Computed values

[GGA-PBEsol] monoclinic S5SrZn4 (C2/m, no. 12): average volume per atom = 18.1 A^3/atom
[GGA-PBEsol] cubic AgCuInSc (F-43m, no. 216): average volume per atom = 17.3 A^3/atom
[BEEF-vdW] cubic AuIn2Pd (Fm-3m, no. 225): average volume per atom = 20.0 A^3/atom
[r²SCAN] Nb3CN2 (Ima2): average volume per atom = 11.7 A^3/atom
[optPBE-vdW] Cr3Si-type Nb3Rh, uniaxially strained by +0.5% along [110]: average volume per atom = 17.3 A^3/atom [experiment: unstrained Nb3Rh (Pm-3n): volume 16.73 Å³/atom (diffraction)]
[HISS] cubic Al2MnV (F-43m, no. 216): average volume per atom = 12.3 A^3/atom
[r²SCAN] hexagonal FLuSe (P-6m2, no. 187): average volume per atom = 17.3 A^3/atom
[PET-OMat-S (machine-learned potential)] tetragonal BeCN2 (I-4m2, no. 119), +3% equibiaxial strain in (001): average volume per atom = 10.1 A^3/atom
[HSE] Hf3NbC2N2 (P-6m2): average volume per atom = 11.7 A^3/atom
[rMS-RPBEl] rhombohedral CuScTe2 (R3m, no. 160): average volume per atom = 26.7 A^3/atom
[r²SCAN] PdAuSb2 (P-3m1): average volume per atom = 22.2 A^3/atom
[r²SCAN] rhombohedral ordered Sn0.2Ge0.8 (R3m, no. 160), uniaxially strained by -1.6% along [0001]: average volume per atom = 25.0 A^3/atom
[GGA-PBEsol] TiRhCuAl (F-43m): average volume per atom = 13.6 A^3/atom
[SevenNet-l3i5 (machine-learned potential)] rhombohedral AuCaInPt (R3m, no. 160): average volume per atom = 22.9 A^3/atom
[HSE] tetragonal lithium aluminum telluride (I-42d, no. 122): average volume per atom = 30.0 A^3/atom
[PET-OMat-S (machine-learned potential)] monoclinic CaSn2SrTe4 (P2/m, no. 10): average volume per atom = 34.6 A^3/atom
[GGA-PBEsol] InAlN2 (R-3m): average volume per atom = 10.4 A^3/atom
[CHGNet 0.3.0 (machine-learned potential)] cubic CuPd2Zn (Fm-3m, no. 225), -1.6% equibiaxial strain in (110): average volume per atom = 13.9 A^3/atom
[MACE-MPA-0 (machine-learned potential)] trigonal Ge6MoSi5 (P3m1, no. 156): average volume per atom = 21.9 A^3/atom
[r²SCAN] TiNbVW (F-43m), at 3 GPa: average volume per atom = 15.6 A^3/atom
[LDA] tetragonal Al3As2P (I-4m2, no. 119): average volume per atom = 21.6 A^3/atom
[r²SCAN] fct iron platinum: average volume per atom = 13.9 A^3/atom [experiment: volume 13.70 Å³/atom (diffraction)]
[AM05] V2In (I4/mmm): average volume per atom = 15.5 A^3/atom
[SCAN0] trigonal Cd2Hg2SeTe3 (P3m1, no. 156): average volume per atom = 32.8 A^3/atom
[B3LYP] Mg2BN2I (C2/c): average volume per atom = 16.9 A^3/atom
[LDA] D022 titanium trialuminide: average volume per atom = 15.2 A^3/atom
[r2SCANh] Na3SbS4 (I-43m): average volume per atom = 22.8 A^3/atom [experiment: Na3SbS4 (P-421c): volume 23.39 Å³/atom (diffraction)]
[HSE] MgZn5Y4Mn2 (I4mm): average volume per atom = 21.3 A^3/atom
[optB88-vdW] CaGe2Ir2 (I4/mmm): average volume per atom = 19.1 A^3/atom
[r²SCAN] Ni2AuCd (P4/mmm): average volume per atom = 14.2 A^3/atom
[MACE-MPA-0 (machine-learned potential)] rhombohedral CdPb3Se3Te (R3m, no. 160): average volume per atom = 29.6 A^3/atom
[GGA-PBEsol] triclinic O3S3SbScZn2 (P1, no. 1): average volume per atom = 15.4 A^3/atom